[DFT (LDA)] antiperovskite La₃InO, uniaxially strained by +2.25% along [110], zero transverse strain: density of states within about 0.2 eV of the Fermi level = 0.672 states/eV per atom
[DFT (PBEsol)] Zr₂Nb (space group I4/mmm): volume = 20.4 Å³ per atom
[DFT (LDA)] NaSrInF₆ (space group P312): volume = 15.0 Å³ per atom
[DFT (r2SCAN)] InHgBi₂P₂ (space group Pm), constrained to the InHgBi₂As₂ lattice: density of states within about 0.2 eV of the Fermi level = 0.416 states/eV per atom
[MACE-MPA-0+D3(BJ) (machine-learned potential)] Ca₂Al₂Se₅ (space group P-3m1), +0.5% equibiaxial strain in (0001) (remark: without LO-TO splitting): top optical phonon = 444 cm⁻¹
[DFT (r2SCAN)] gallium sesquioxide (space group R3m): calculated smallest direct gap = 2.701 eV [observed: Ga2O3 (β, C2/m): smallest direct gap = 4.9 eV (ARPES)]
[DD-r²SCANH] AgMgCuSe₂ (space group P2/c): calculated band gap = 2.54 eV
[DFT (r2SCAN)] Sr2Mg3O5 (space group Immm): shear modulus (Hill average) = 68.69 GPa, Young's modulus (Hill average) = 171.9 GPa, Poisson's ratio (Hill average) = 0.251, longitudinal speed of sound in a polycrystal = 6.996 km/s, transverse speed of sound in a polycrystal = 4.033 km/s
[PBEsol on HSE06 bands + spin-orbit coupling] B2NP (space group P3m1), +1.5% biaxial strain in the (11-20) plane: hole mobility at 300 K (in the strained plane, on average) = 280.6 cm²/(V s)
[DFT (PBEsol)] Al₇P₂As₅ (space group R3m) (remark: without LO-TO splitting): top optical phonon = 448 cm⁻¹
[hybrid DFT (HSE06)] CsNa₂Bi (space group Pmmn) (remark: without LO-TO splitting): top optical phonon = 181 cm⁻¹
[optB86b-vdW] ordered Ba₀.₅Sr₀.₅Cd₂ZnAg (space group Amm2): density of states within about 0.4 eV of the Fermi level = 0.560 states/eV per atom
[DFT (PBEsol)] CoNiCuAl₂ (space group P3m1) (remark: without LO-TO splitting): top optical phonon = 407 cm⁻¹
[PET-OMAD-S (machine-learned potential)] NaAlSe2 (space group I4/mcm): mean lattice thermal conductivity at 300 K = 1.658 W/(m K), lattice thermal conductivity across the c axis at 300 K = 0.780 W/(m K), lattice thermal conductivity along the c axis at 300 K = 3.414 W/(m K), mean lattice thermal conductivity at 300 K with a single isotope of each element = 1.672 W/(m K)
[HSEsol+SOC] Hf₂ZrTi₃N₆ (space group C2/m), at p = 3 GPa: volume = 10.2 Å³ per atom
[Stillinger-Weber (force field)] ordered HgSe₀.₂Te₀.₈ (space group I-4m2): shear modulus (Hill average) = 15.04 GPa, Young's modulus (Hill average) = 40.51 GPa, elastic constant C11 = 65.96 GPa, elastic constant C12 = 29.48 GPa, elastic constant C13 = 36.50 GPa, elastic constant C33 = 58.80 GPa
[SevenNet-0+D3(BJ) (machine-learned potential)] Hf₂SnS₅Se (space group P3m1): lowest optical phonon at the zone centre (negative if imaginary) = 20.97 cm⁻¹
[DFT (PBEsol)] lithium tetrathiophosphate (space group P-43m): volume = 26.3 Å³ per atom
[HSE12s] cubic perovskite BaMoO3 (space group Pm-3m), +1% uniaxial strain along [001]: density of states within about 0.2 eV of the Fermi level = 0.328 states/eV per atom, energy relative to the unstrained cell = -0.242 meV/atom, uniaxial stress, positive in tension = 0.460 GPa
[DFT (PBEsol)] Y₂AsTe (space group R-3m), constrained to the Sc₂AsTe lattice: lowest optical phonon at the zone centre (negative if imaginary) = 166.0 cm⁻¹
[DFT (r2SCAN)] LiPdAu₆ (space group I4/mmm): lowest optical phonon at the zone centre (negative if imaginary) = 51.52 cm⁻¹
[GW (G0W0 from r²SCAN)] SrAl₂P₂ (space group P6₃/mmc): calculated smallest direct gap = 2.269 eV
[DFT (LDA)] LiCdPTe₄ (space group I-4): volume = 30.7 Å³ per atom
[hybrid DFT (HSE06)] Al2SiTe (space group I-42d), +0.75% shear strain between [001] and [100]: mean distance to the nearest neighbour = 2.507 Å, shortest distance from Te to its first shell of neighbours = 2.736 Å, longest distance from Te to its first shell of neighbours = 2.744 Å
[r²SCAN+SOC] RuPtCuAl3 (space group Amm2): volume = 13.8 Å³ per atom
[PET-OMAD-S (machine-learned potential)] In₄NP₂Bi (space group Pmm2): lowest optical phonon at the zone centre (negative if imaginary) = 26.79 cm⁻¹
[DFT (PBEsol)] SrNiCuSi (space group R3m), constrained to the SrNiCuGa lattice: resistivity from phonons at 300 K (in the basal plane) = 11.42 μΩ cm, resistivity from phonons at 300 K (along c) = 125.1 μΩ cm, electron-phonon coupling constant λ = 0.334, electrons' mean free path at 300 K = 8.195 nm
[DFT (r2SCAN)] TeO3 (space group Pnna): calculated band gap = 2.20 eV [observed: TeO3 (VF3-type rhombohedral (phase I, beta-TeO3), R-3c): band gap = 3.25 eV (powder)]
[hybrid DFT (HSE06)] In₅GaP₂Sb₄ (space group Cm) (remark: doubtful: the gap is so narrow that the bands may be inverted): mean electron mass = 0.03 electron masses
[hybrid DFT (HSE06)] Al₂BP₃ (space group I-4m2), under +4.5% shear between [001] and [110]: calculated smallest direct gap = 1.846 eV
[r²SCAN+D3(BJ)] ordered Sc₀.₅Al₀.₂₅Ga₀.₂₅N (space group R3m): energy of formation = -1.52 eV per atom
[HSEsol] CaCu₂SiSe₄ (space group I-42m): lowest optical phonon at the zone centre (negative if imaginary) = 38.36 cm⁻¹